Computed values

HISS predicts that the (010) orthorhombic Ca4AuAgN2 surface (Amm2) (5.3 Å thick layer) has a calculated band gap of 0.00 eV. HSE12s predicts that tetragonal LaRhAsF (P4/nmm) has a calculated band gap of 0.00 eV. PBEsol+D3(BJ) predicts that the (010) monoclinic Ga6PAs5 surface (Cm) (17.9 Å thick layer) has a calculated band gap of 0.84 eV. HISS gives the (110) orthorhombic ScHfAg surface (Pnma) (8.5 Å thick layer) a calculated band gap of 0.00 eV. HSE06 gives the (11-20) surface of BaPd2Ge (P63/mmc) (6.6 Å film) a calculated band gap of 0.00 eV. r2SCANh predicts that monoclinic Cu2C2N2SeS (Pm) has a calculated band gap of 3.04 eV. HSE06 predicts that orthorhombic Ca3FeN3 (Cmcm) has a calculated band gap of 1.08 eV. PBEsol predicts that the (100) monoclinic Ta6Ru5Rh surface (C2/m) (18.7 Å thick layer) has a calculated band gap of 0.00 eV. HSE06 predicts that Cs10AgAuO4Te2 (I4/mmm) has a calculated band gap of 2.19 eV. r²SCAN predicts that the (100) tetragonal CdZn4O5 surface (I-4) (14.7 Å thick layer) has a calculated band gap of 0.99 eV. r2SCAN+D3(BJ) predicts that a sheet of rhombohedral HfZrTaSe6 (R3) (number of layers: 2) has a calculated band gap of 0.00 eV. HSE06 gives the (100) surface of NiPS (P21/c) (11.0 Å film) a calculated band gap of 0.00 eV. HSE06 predicts that triclinic BaCdSeSO8 (P1) has a calculated band gap of 5.49 eV. LDA predicts that the (11-20) rhombohedral In3Ga2P4Sb surface (R3m) (8.2 Å thick layer) has a calculated band gap of 1.08 eV. rev-vdW-DF2 gives the (100) surface of RbSrCl3 (Pnma) (7.9 Å film) a calculated band gap of 4.35 eV. HSE06 gives the (110) tetragonal LaScZn2 surface (P4/mmm) (9.7 Å thick layer) a calculated band gap of 0.00 eV. v2-sregTM predicts that TiTaMo6 (P4/mmm) has a calculated band gap of 0.00 eV. PBEsol+DMFT gives the (001) tetragonal Ir2Co surface (I4/mmm) (10.9 Å thick layer) a calculated band gap of 0.00 eV. mBEEF predicts that Ni2Si (I4/mmm) has a calculated band gap of 0.00 eV. Experiment gives Ni2Si (Pnma) a band gap of 0 eV (metallic, no gap). PBEsol predicts that the (110) cubic NpSe surface (Fm-3m) (8.0 Å thick layer) has a calculated band gap of 0.00 eV. HSE06 predicts that tetragonal Sr3MgIn2 (P4/mmm) has a calculated band gap of 0.00 eV. HSE06 gives the (0001) rhombohedral La2Se3 surface (R-3c) (9.8 Å thick layer) a calculated band gap of 3.21 eV. Experimentally, bulk La2Se3 (I-43d) has a band gap of 2.3 eV. HSE06 gives cubic BaSrSi (F-43m) a calculated band gap of 0.58 eV. HSE06 predicts that orthorhombic La3Ni2Ge2 (Immm) has a calculated band gap of 0.00 eV. HSE06 gives the (110) D4 AgSbTe2 surface (6.0 Å thick layer) a calculated band gap of 0.78 eV. Experiment gives bulk AgSbTe2 (alloy, Fm-3m) a band gap of 0.3 eV (optical reflectance). r2SCAN+rVV10 gives the (10-10) hexagonal Sc3GaO surface (P6_3/mmc) (21.0 Å thick layer) a calculated band gap of 0.00 eV. LDA+U gives the (010) monoclinic Li3SbNi2O6 surface (C2/m) (13.4 Å thick layer) a calculated band gap of 2.13 eV. HSEsol+SOC predicts that orthorhombic Y4BiTe3 (Cmmm) has a calculated band gap of 0.00 eV. HSE06 gives the (100) CrB-type ScGa surface (7.9 Å thick layer) a calculated band gap of 0.00 eV. HISS gives the (11-20) hexagonal LuTeH surface (P-6m2) (5.8 Å thick layer) a calculated band gap of 1.92 eV. HSE06 gives the (100) tetragonal YNbSi surface (I4/mmm) (3.9 Å thick layer) a calculated band gap of 0.00 eV. optB86b-vdW gives tetragonal CaFeC (P4/nmm) a calculated band gap of 0.00 eV.